Simulation summary

Within r2SCAN+D3(BJ), a freestanding sheet of GeSeTe (space group #156) (2 layers) (remark: doubtful) is found to have a work function of 5.32 eV.
Within vdW-DF3-opt1, a magnesium substitutional on titanium in TiCu2 (space group #191) (1 in 9) is found to have a substitutional energy of 1.08 eV.
PbVO3Cl(001) surface (space group #62) (3.6 Å film) was studied in HISS+SOC, where its valence band maximum below the vacuum level equals 8.26 eV.
An iron substitutional on magnesium in bridgmanite (magnesium metasilicate) (1 in 8) was studied in PBEsol+DMFT, where its maximum long-time d-shell magnetic moment in the paramagnetic phase equals 3.864 μB and its largest instantaneous d-shell magnetic moment equals 3.882 μB.
A neutral missing iridium atom in VWIr2 (space group #123) (32-atom cell) was studied in r2SCAN, where its density of states within about 0.4 eV of the Fermi energy equals 0.740 states/eV per atom.
Within LDA, a phosphorus substitutional on selenium in ordered MoS0.5Se0.5Te (space group #1) (1 in 6) (remark: doubtful: it includes the strain energy of another functional's geometry) is found to have a substitutional energy of 1.01 eV.
SrAu2Cu(11-20) surface (space group #166) (11.1 Å film) was studied in PBEsol, where its density of states within about 0.2 eV of the Fermi energy equals 0.320 states/eV per atom.
Within PBEsol, Hg4SrZn3O8 (space group #166) (remark: doubtful) is found to have a mean clamped-ion dielectric constant of 6.030 and a direction-averaged n(0) of 2.456.
Within r2SCAN+D3(BJ)-ATM, ordered Ga0.4Al0.6N (space group #44) is found to have a calculated max. energy gap near EF of 3.602 eV and a calculated highest occupied to lowest unoccupied eigenvalue gap of 3.602 eV. When Ga0.4Al0.6N (alloy, P63mc) is measured, the band gap is 5.0 eV (film, 10 K, band-edge photoluminescence peak).
The (11-20) surface of Ag2PdSn (space group P-6m2) (9.0 Å film) was studied in r2SCAN, where its average nearest-neighbour interatomic distance equals 2.766 Å, its slab thickness d between the centres of the outermost atoms equals 9.402 Å and its smallest interatomic separation equals 2.596 Å.
Ba2AuSi (space group #160) was studied in HSE06, where its density of states within about 0.4 eV of the Fermi energy equals 0.521 states/eV per atom.
ordered Ta0.5Nb0.5W (space group #225) was studied in r2SCAN+SOC, where its atomic volume equals 16.8 A^3/atom.
Y substituting for Hf in Hf3Zn3N (space group Fd-3m) (1 in 12) was studied in r2SCAN, where its substitutional energy equals 0.34 eV.
A sheet of HfZrTaSe6 (space group R3) (1 layer) was studied in r2SCAN+D3(BJ), where its calculated electronic band gap equals 0.00 eV.
Within LDA, a phosphorus substitutional on oxygen (site 4 of 4) in NaI3O8 (space group #81) (3.12% P) is found to have a net magnetic moment of the simulation cell (spin only) of 1 μB and a largest local magnetic moment (spin contribution) of 0.312 μB.
Within r2SCAN, CaAuAl(100) surface (space group #129) (19.3 Å film) is found to have an average nearest-neighbour interatomic distance of 2.774 Å, a slab thickness d between the centres of the outermost atoms of 17.34 Å and a smallest interatomic separation of 2.538 Å.